Computed values

[HSEsol] La₂InO₂ in No. 139, +0.8% (001) biaxial strain: theoretical energy gap = 0.00 eV
[mBEEF] Ba₂CdPb₇ in No. 115: V/N = 35.6 Å3/atom
[HSE06+D3] NaNCO in No. 63, at 8 GPa: V/N = 11.7 Å3/atom
[GGA-PBEsol] NbGeC₂ in No. 156, -1% (0001) biaxial strain: electronic DOS in a window of about ±0.4 eV centered on the Fermi energy = 0.339 states/eV per atom, strain energy per atom = 3.179 meV atom⁻¹, average in-plane normal stress (+ tensile, − compressive) = -3.801 GPa
[HISS] IrMn3Ag2 in Pm: theoretical energy gap = 0.00 eV
[GGA-PBEsol] In₂SnS in No. 25: configurational energy (I-42d ordering taken as zero) = 53.03 meV atom⁻¹
[rVV10] C₁₀H₁₂N₂O₄ in No. 2: lattice constant a = 4.888 Å, b = 6.292 Å, c = 8.046 Å, theoretical density = 1.542 g/cc, ⟨dNN⟩ = 1.142 Å; vs experiment: a = 4.954, b = 6.419, c = 8.418 Å (single crystal, 294 K, single-crystal X-ray diffraction, on the paper's own axes)
[r²SCAN] SrCu4Sn2 in I4/mcm, -1.2% biaxial strain in the (001) plane: lattice constant a = 8.085 Å, c = 7.810 Å, theoretical density = 7.536 g/cc, ⟨dNN⟩ = 2.651 Å, shortest Sn nearest-neighbour distance = 2.646 Å, maximum first-shell bond length around tin = 2.715 Å; vs experiment: unstrained SrCu4Sn2 (I4/mcm): a = 8.176, c = 7.799 Å (single crystal, diffraction)
[GGA-PBEsol] Co6Cu3AlIn2 in C2/m: wavenumber of the lowest-lying optical phonon at the Brillouin zone centre (negative if imaginary) = 71.57 cm⁻¹
[GW (G₀W₀@r2SCAN)] AgGaSO in C2 (remark: doubtful: a label or description may not fit the structure that was computed): strong optical absorption onset E_onset at 10 μm⁻¹ = 3.594 eV, R(589 nm) = 18.04 %, n(589 nm) = 2.476, extinction coefficient κ (λ = 589 nm) = 0.035, n(193 nm) = 2.283, extinction coefficient κ (λ = 193 nm) = 1.128
[r²SCAN] silver thioaluminate in No. 166: V/N = 19.7 Å3/atom; vs experiment: AgAlS2 (P3m1): volume 18.14 Å³/atom (diffraction)
[HSE12] Pt₂PdFe₃ in No. 156: electronic DOS in a window of about ±0.2 eV centered on the Fermi energy = 0.341 states/eV per atom, spin polarization near the Fermi level = -26.21 %, largest local spin magnetic moment μ_spin = 3.598 μ_B
[PBEsol+DMFT] iron digermanide in No. 136: max. long-lived d moment (PM state) = 0.099 μ_B, largest instantaneous d-shell magnetic moment = 1.638 μ_B, mass enhancement m*/m = 1.259
[GGA-PBEsol] InGa3PSb3 in Amm2, -1.5% biaxial strain in the (100) plane (remark: doubtful): extinction coefficient κ (λ = 589 nm) = 1.617
[HSE] RaSrSTe in No. 160: bulk elastic modulus = 37 GPa
[rev-vdW-DF2] CuIrBr₆ in No. 12: theoretical energy gap = 0.00 eV